First-principles data

DFT-HSE06 run on Cs3Sb7 (R3m) finished: calculated band-gap energy = 1.10 eV
r2SCAN+D4 run on PtS2 (C2/m) finished: cell volume per atom = 19.0 Å3/atom; vs experimental value: PtS2 (P-3m1): volume = 18.26 Å³/atom (diffraction)